Computed values

Within PET-OMAD-S (machine-learned potential), IrRu₂Ti₃ (P4/mmm, #123) is found to have a bulk modulus B of 212 GPa.
Ba3Au2Zn2As4 (P-3m1) was studied in BEEF-vdW, where its average volume per atom equals 27.5 A^3/atom.
Within SCAN+rVV10, MgVO3 (Cmcm) is found to have a largest local magnetic moment (spin contribution) of 1.016 Bohr magnetons.
Within LDA, Al₂P (P-3m1, #164) is found to have a DOS near EF (about ±0.2 eV) of 0.382 states/eV per atom.
niobium arsenide (NbAs) (I4₁md, #109) ((100) plane strained biaxially by -2.4%) was studied in PBEsol, where its calculated band gap Eg equals 0.00 eV. As measured, unstrained NbAs (I41md) has a band gap of 0 eV (a metal, no gap).
Within HSEsol, B1 zirconium carbide (under uniaxial strain of -1% in the [111] direction) is found to have a DOS near EF (about ±0.2 eV) of 0.106 states/eV per atom, a strain-induced change in total energy of 1.726 meV atom⁻¹ and a uniaxial stress σ (positive in tension) of -4.314 GPa.
AgAlCoNi (Pmm2, #25) was studied in PET-OMat-S (machine-learned potential), where its lowest zone-center optical phonon frequency (negative if imaginary) equals 101.0 cm-1.
CdMgO₆Sn₂ (Pm, #6) was studied in GW (G₀W₀@HSE06), where its calculated band gap Eg equals 3.57 eV.
BeCu₂SnTe₄ (I-4, #82) was studied in rSCAN (remark: doubtful: the gap is so narrow that the bands may be inverted), where its hole effective mass (harmonic mean over directions) equals 0.162 m_e.
Co₃Si (P6₃/mmc, #194) was studied in r²SCAN, where its lowest zone-center optical phonon frequency (negative if imaginary) equals 49.56 cm-1.
Within LDA, AuCuHg₂ (P4/mmm, #123) (remark: doubtful: it includes the strain energy of another functional's geometry) is found to have an excess enthalpy over a mechanical mixture of Pm-3m Au₃Cu and Pm-3m Hg₃Cu of -15.13 meV atom⁻¹.
Within MACE-MPA-0 (machine-learned potential), spinel copper(II) gallate (Fd-3m, #227) is found to have an average volume per atom of 10.7 A^3/atom.
Within PBEsol, Al₂Ir₆Zn₃Zr (Immm, #71) ((100) plane strained biaxially by +1.5%) is found to have a DOS near EF (about ±0.4 eV) of 0.250 states/eV per atom, a strain-induced change in total energy of 7.877 meV atom⁻¹ and an average in-plane stress (tensile positive) of 5.748 GPa.
Within r²SCAN, La2AsSe (P4/mmm) is found to have a lattice parameter a of 4.351 Å, a lattice parameter c of 6.137 Å, a calculated density of 6.170 g/cm³ and an average nearest-neighbor distance of 3.068 Å.
Within r²SCAN, zinc hexafluorosilicate (ZnSiF₆) (R-3, #148) is found to have a calculated smallest direct gap of 7.034 eV.
BCaCu (P-6m2, #187) was studied in HSE06 (remark: doubtful), where its average electron speed at the Fermi level equals 6.275 10⁵ m/s.
Within r²SCAN, Ba8ZnCd3 (C2/m) is found to have an average volume per atom of 46.3 A^3/atom.
Within r²SCAN, Al₄MgSr (P6/mmm, #191) (under uniaxial strain of +2% in the [11-20] direction) is found to have a calculated band gap Eg of 0.00 eV.
Within PBEsol+D3(BJ), BeCd₂SeTe₃Zn (Amm2, #38) is found to have a calculated band gap Eg of 0.69 eV.
ordered GeS₀.₅Te₀.₅ (I-42d, #122) was studied in PBEsol, where its DOS near EF (about ±0.2 eV) equals 0.370 states/eV per atom.
Within G0W0+BSE, BrClILi₃ (Cc, #9) ((100) plane strained biaxially by +1.5%) is found to have a real part of the complex refractive index at 589 nm with excitonic effects of 1.758.
Within r²SCAN, WC-type ruthenium monoboride ((11-20) plane strained biaxially by +1.2%) is found to have an average volume per atom of 10.2 A^3/atom.
AlInMo₂O₈ (P-3m1, #164) was studied in PBEsol (remark: without LO-TO splitting), where its top zone-centre optical mode equals 992 cm-1.
CoRh₄ (C2/m, #12) was studied in LDA, where its magnetic moment equals 0.34 μ_B/atom.